Task: estimate the r²SCAN+D3(BJ)-ATM result for a sheet of ZrS2 (R-3m) (1 layer).
Answer: E_vac − E_CBM 5.24 eV

Q: What does HSEsol give for a (010)-oriented monoclinic HgZn2Te3 surface (Cc) (19.8 Å film) (remark: doubtful: it includes the strain energy of another functional's geometry)?
A: The surface energy per unit area is 0.26 J/m².

Q: What does r²SCAN+rVV10 give for a 2D sheet of 2H-WS2 (1 layer)?
A: The E_vac − E_CBM is 3.95 eV.
When WS2 (R3m) is measured, the electron affinity is 3.62 eV (film, 1 layer, inverse photoemission with UPS).

Task: estimate the MS0 result for a neutral vacancy on the Ti sublattice (V_{Ti}) (6-fold site) in rhombohedral Ti2Te3 (R-3) (30-atom cell, Te-rich) (remark: doubtful: it includes the strain energy of another functional's geometry).
Answer: formation energy -0.36 eV